compound; space group; case; measured; functional; remark; highest phonon wavenumber at q = 0 (without LO–TO splitting) [1/cm]
wurtzite BeO; -; applied [0001]–[1-100] shear of +5.4%; unstrained BeO (bromellite, P63mc): highest zone-centre phonon = 1097 cm⁻¹ (Raman); DFT (PBEsol); without LO-TO splitting; 874
trigonal HfSn₃S₃Se₅; P3m1; +1% axial strain in the [11-20] direction; -; r2SCAN+D3(BJ); without LO-TO splitting; 326
rhombohedral Sb₃As; R-3m; -; -; DFT (r2SCAN); without LO-TO splitting; 191
anatase TiO₂; -; -; highest zone-centre phonon = 639 cm⁻¹ (anatase, powder, Raman); BEEF-vdW; without LO-TO splitting; 597
ZnCd4SSeTe3; Cm; -; -; MACE-MPA-0 (machine-learned potential); without LO-TO splitting; 244
trigonal MoGe₂C₃; P3m1; -; -; DFT (r2SCAN); without LO-TO splitting; 717
orthorhombic ordered W₀.₇₅Mo₀.₂₅SeTe; Pmm2; -; -; rVV10; without LO-TO splitting; 293
monoclinic InGaAlN₃; Cm; -; -; DFT (PBEsol); without LO-TO splitting; 692
orthorhombic Ta₂NiIrPt₂Zn₂; C222; (001) in-plane biaxial strain of +1.6%, no out-of-plane cell relaxation; -; DFT (PBEsol); without LO-TO splitting; 215
monoclinic ordered Cd₀.₂₅Hg₀.₇₅O; Pm; -; -; rVV10; without LO-TO splitting; 526
monoclinic ZrSe₃; P2₁/m; +2% axial strain in the [010] direction; unstrained ZrSe3 (ZrSe3 type, P21/m): highest zone-centre phonon = 302 cm⁻¹ (Ag mode, Se-Se pair stretch, Raman); r2SCAN+D3(BJ); without LO-TO splitting; 303
orthorhombic Ti₃VCN₃; Pmm2; -; -; DFT (PBEsol); without LO-TO splitting; 698
orthorhombic ordered Mg₀.₇₅Zn₀.₂₅O; Pmmm; -; -; DFT (PBEsol); without LO-TO splitting; 565
monoclinic MgAs₂; P2₁/m; -; -; MACE-MPA-0 (machine-learned potential); without LO-TO splitting; 206
trigonal HfSSe; P3m1; under biaxial strain of -1.6% in the (0001) plane; -; r2SCAN+D3(BJ); without LO-TO splitting; 333
thortveitite-type In₂Ge₂O₇; C2/m; -; -; DFT (PBEsol); "doubtful: the result may have an error that comes from the set-up or the analysis; without LO-TO splitting"; 979